First-principles data

NbIr3 (Pm-3m), Sc substituting for Nb, 1 in 8 / WC / D(E) averaged from about 0.4 eV below to about 0.4 eV above E_F 0.508 states/eV per atom
BaH2O7Br2 (C2/c, no. 15), neutral V_Br, 24-atom supercell, referenced to the pure elements / r²SCAN+D3(BJ) / defect formation enthalpy ΔH_f 1.35 eV
InGa3AlSb5 (P1, no. 1), neutral V_Sb (next to 2 Ga and 2 In), 30-atom supercell, referenced to the pure elements / TM (remark: doubtful: it includes the strain energy of another functional's geometry) / defect formation enthalpy ΔH_f 2.18 eV
Heusler TmAg2In / DFT (r2SCAN) / V/N 21.0 A^3/atom; vs observed: volume = 20.24 Å³/atom (diffraction)
Co2BiO6 (P-31m, no. 162) / DFT (LDA) / net spin moment 0.17 Bohr magnetons per atom
Sc2PBi (R-3m, no. 166), Hf_Sc, substituted fraction x = 1/14 / r²SCAN-L / D(E) averaged from about 0.4 eV below to about 0.4 eV above E_F 0.383 states/eV per atom
YScPd2 (Immm, no. 71) / hybrid DFT (HSE06) / computed E_gap 0.00 eV
Pt4Ni3Ga (100) surface (I4/mmm, no. 139), slab thickness = 3.8 Å / HSE12s (remark: doubtful: it includes the strain energy of another functional's geometry) / surface energy σ 1.76 J/m²
α-Cu3V2O8 / DFT-PBEsol / D(E) averaged from about 0.4 eV below to about 0.4 eV above E_F 0.319 states/eV per atom
TiNb3C2N2 (I4/mmm), (100) surface, 10.9 Å film / PET-OMat-S (machine-learned potential) / surface energy σ 1.01 J/m²
Mn2NiO8 (P-3, no. 147), two-dimensional structure, 1-layer / DFT (r2SCAN) (remark: doubtful: it includes the strain energy of another functional's geometry) / heat of formation -1.15 eV per atom
Ba2CaAu (P4/mmm, no. 123), neutral Ca_i, 32-atom host supercell / DFT (r2SCAN) / largest displacement magnitude among host-lattice atoms 2.658 Å
ordered CuS0.5Te0.5 (I-42d, no. 122) / PBEsol+DMFT / largest paramagnetic-state d-shell local moment at long times 0.014 μB / maximum instantaneous local moment of a d shell 0.437 μB / mass enhancement factor 1.011
Ti2Pt9Ge (P4/mmm, no. 123), Au_Pt (site 1 of 4), substituted fraction x = 1/18 / HSEsol / D(E) averaged from about 0.4 eV below to about 0.4 eV above E_F 0.311 states/eV per atom
Mg5Y (10-10) surface (R32, no. 155), slab thickness = 4.8 Å / hybrid DFT (HSE06) / electron work function 3.57 eV
NaLuSe2 (10-10) surface (R-3m, no. 166), slab thickness = 10.4 Å / DFT (r2SCAN) / surface energy σ 1.31 J/m²
A15 Ti3Ir / HSE12 / D(E) averaged from about 0.4 eV below to about 0.4 eV above E_F 0.748 states/eV per atom
Ti4AuSbN2 (P-6m2, no. 187), neutral V_Sb, 32-atom supercell, referenced to the pure elements / DFT-PBEsol (remark: doubtful: the cell, or its vacuum, may be too small for this result) / defect formation enthalpy ΔH_f 0.57 eV
SrSnO3 (Cmcm), (110) surface, 12.2 Å film / HISS / computed E_gap 4.28 eV; vs observed: bulk SrSnO3 (Pnma): band gap = 3.93 eV
NiAlP (110) surface (F-43m, no. 216), slab thickness = 11.5 Å / PBEsol+DMFT / largest paramagnetic-state d-shell local moment at long times 0.023 μB / maximum instantaneous local moment of a d shell 0.954 μB / mass enhancement factor 1.087
ZrPd6Ga (P4/mmm, no. 123), In_Pd (next to 2 Ga, 8 Pd and 2 Zr), substituted fraction x = 1/24 / DFT (r2SCAN) (remark: doubtful) / substitution energy -0.01 eV
La3Y2ScO9 (Cm, no. 8), Lu_Y (site 2 of 2), substituted fraction x = 1/4 / DFT-PBEsol / cell length a 19.27 Å / cell length b 3.794 Å / lattice parameter c 5.917 Å / average distance from the dopant site to its 7 nearest neighbors 2.323 Å / atomic volume change ΔΩ/Ω_0 -0.415 %
TiRh2, (010) thin film, approx. thickness 12 Å, Ta instead of the outermost Ti / DFT-PBEsol / D(E) averaged from about 0.2 eV below to about 0.2 eV above E_F 0.568 states/eV per atom
TlHfS2F (010) surface (P21/m, no. 11), slab thickness = 5.5 Å / DFT (r2SCAN) / EA 4.26 eV